## B2 IrLu in Pm-3m, #221
r2SCAN meta-GGA results
volume: 18.6 Å³ per atom
experiment: volume 18.46 Å³/atom (diffraction)

## Mo5TiP2 in I222, #23
r2SCAN meta-GGA results
volume: 14.6 Å³ per atom

## NpAcLa2O8 in Cmcm, #63
r2SCAN meta-GGA results
volume: 15.3 Å³ per atom

## Ti3Dy2O9 in Pnma, #62
r2SCAN meta-GGA results
volume: 11.9 Å³ per atom

## Ni2P3S in P21, #4
r2SCAN meta-GGA results
volume: 13.7 Å³ per atom

## Li2BeH4 in Pmn21
r2SCAN meta-GGA results
volume: 9.3 Å³ per atom
experiment: Li2BeH4 (P21/c): volume 8.76 Å³/atom (293 K, diffraction)

## HfCs2F6 in Fm-3m, #225
r2SCAN meta-GGA results
volume: 21.8 Å³ per atom
experiment: HfCs2F6 (P-3m1): volume 19.65 Å³/atom (diffraction)

## Na3Mg2CdBi3 in Cc
r2SCAN+rVV10 results
volume: 27.7 Å³ per atom